DFT results

hybrid DFT (HSE06) predicts that HfNbSi2C4 (P3m1) has an average volume per atom of 12.6 Å^3/atom.

DFT (PBEsol) gives TaMoZnPt (Pmmm) an average volume per atom of 15.2 Å^3/atom.

PET-MAD-S 1.6 (machine-learned potential) gives RaAuSF (P4/nmm) an average volume per atom of 23.1 Å^3/atom.

DFT (r2SCAN) gives La₂Ru₃Co (R3̄m) an average volume per atom of 18.4 Å^3/atom.

DFT (PBEsol) predicts that ordered GaP₀.₂Sb₀.₈ (I4̄) has an average volume per atom of 26.6 Å^3/atom.

DFT (r2SCAN) predicts that RbRaF₆ (Pm3̄) (uniaxial [001] strain of +1%) has an average volume per atom of 17.6 Å^3/atom.

hybrid DFT (HSE06) gives Zr₂NiAl₈ (P4/mmm) an average volume per atom of 16.4 Å^3/atom.

DFT (PBEsol) predicts that D019 WIr₃ has an average volume per atom of 14.3 Å^3/atom. In the lab, it shows a volume of 14.35 Å³/atom (diffraction).

DFT (PBEsol) predicts that Ti₆TaSiC₄ (P6̄m2) has an average volume per atom of 12.2 Å^3/atom.

revTPSS gives TiCuAl₂ (R3m) an average volume per atom of 14.6 Å^3/atom.

SOGGA11 predicts that ZrTe (zirconium monotelluride) (I4₁md) has an average volume per atom of 24.3 Å^3/atom. Measurements on ZrTe (P-6m2) find a volume of 23.68 Å³/atom (diffraction).

hybrid DFT (HSE06) predicts that CaPd2 (Imma) has an average volume per atom of 20.4 Å^3/atom.